When CsSr2O6I (R3, #146) is calculated with DFT-PBEsol, the cell parameter along the c axis is 16.58 Å, the crystal density is 4.962 g/cm3 and the average distance between Sr and its 6 nearest neighbours is 2.526 Å.
We ran DFT-HSE06 on chalcopyrite CuGaSe2 (ε_biax = +0.5% in the (100) plane) and found that its cell parameter along the c axis is 11.17 Å, its crystal density is 5.430 g/cm3, its average nearest-neighbour interatomic distance is 2.434 Å, its shortest center-to-vertex distance in the Ga coordination polyhedron is 2.432 Å, its longest Ga bond length in the first coordination shell is 2.432 Å and its (100) out-of-plane strain is -0.578 %. As measured, unstrained CuGaSe2 (chalcopyrite, I-42d) has a = 5.59, c = 10.974 Å and a density of 5.56 g/cm³.
When LaNiCuGa (R3m) (-1.5% uniaxial strain along [1-100]) is calculated with DFT-r2SCAN, the cell parameter along the c axis is 14.79 Å, the crystal density is 7.303 g/cm3, the average nearest-neighbour interatomic distance is 2.534 Å, the shortest center-to-vertex distance in the Ga coordination polyhedron is 2.414 Å, the longest Ga bond length in the first coordination shell is 2.514 Å and the average strain perpendicular to the loading direction is 0.493 %.
We ran DFT-PBEsol on α-Ti (P63/mmc, #194) (ε_biax = +1.5% in the (10-10) plane) and found that its cell parameter along the c axis is 4.655 Å, its crystal density is 4.680 g/cm3, its average nearest-neighbour interatomic distance is 2.861 Å, its shortest center-to-vertex distance in the Ti coordination polyhedron is 2.861 Å, its longest Ti bond length in the first coordination shell is 2.946 Å and its (10-10) out-of-plane strain is -1.431 %. Experiment gives unstrained Ti (hcp, P63/mmc) c = 4.686 Å (XRD). Experiment gives unstrained Ti (α, hexagonal close-packed, P63/mmc) a density of 4.51 g/cm³ (298 K).
We ran DFT-r2SCAN on Au2CuSn (R3m, #160) (ε_biax = -1.5% in the (10-10) plane) and found that its cell parameter along the c axis is 13.90 Å, its crystal density is 12.64 g/cm3, its average nearest-neighbour interatomic distance is 2.638 Å, its shortest center-to-vertex distance in the Cu coordination polyhedron is 2.619 Å, its longest Cu bond length in the first coordination shell is 2.688 Å and its (10-10) out-of-plane strain is 3.228 %.
We ran DFT-r2SCAN on Hf3Ge3N8 (R-3m, #166) (ε_biax = -3% in the (11-20) plane) and found that its cell parameter along the c axis is 14.88 Å, its crystal density is 9.075 g/cm3, its average nearest-neighbour interatomic distance is 1.997 Å, its shortest center-to-vertex distance in the Hf coordination polyhedron is 1.979 Å, its longest Hf bond length in the first coordination shell is 2.136 Å and its (11-20) out-of-plane strain is 3.054 %.
When Al4NP2As (R3m, #160) is calculated with DFT-r2SCAN (remark: doubtful), the cell parameter along the c axis is 36.71 Å.
When SrNb2Pt2 (I4/mmm, #139) is calculated with DFT-r2SCAN (remark: doubtful), the cell parameter along the c axis is 11.71 Å.